Calculated properties

## HfZrNi4B4 (space group P4/mmm, tetragonal), no spin
r2SCAN meta-GGA results
average volume per atom: 10 Å^3/atom

## Sr3Ga2O6 (space group I4/mmm, tetragonal)
r2SCAN+rVV10 results
average volume per atom: 13 Å^3/atom

## SrPbMnS4 (space group Fdd2, orthorhombic)
r2SCAN+U results
average volume per atom: 26 Å^3/atom

## Hf2Fe3Si (space group P6_3/mmc, hexagonal)
r2SCAN+rVV10 results
average volume per atom: 14 Å^3/atom

## cupric sulfide (space group F-43m, cubic)
r2SCAN+rVV10 results
average volume per atom: 17 Å^3/atom
expt.: CuS (P63/mmc): volume 16.97 Å³/atom (diffraction)

## 2H-molybdenum(IV) sulfide
r2SCAN+rVV10 results
average volume per atom: 18 Å^3/atom
expt.: volume 17.73 Å³/atom (diffraction)

## mercury(I) tungstate (space group C2/c, monoclinic)
r2SCAN+U results
average volume per atom: 16 Å^3/atom

## D022 tantalum trialuminide
r2SCAN meta-GGA results
average volume per atom: 16 Å^3/atom
expt.: volume 15.75 Å³/atom (293 K, diffraction)

## Fe7Ti3O15 (space group Cc, monoclinic)
r2SCAN+U results
average volume per atom: 10 Å^3/atom

## PrMn2Si2B (space group P4/mmm, tetragonal)
r2SCAN meta-GGA results
average volume per atom: 15 Å^3/atom

## Sr4LaO(BO3)3 (space group Cm)
r2SCAN meta-GGA results
average volume per atom: 15 Å^3/atom

## Y6Ga2N (space group Fm-3m, cubic)
DFT (PBEsol) results
average volume per atom: 23 Å^3/atom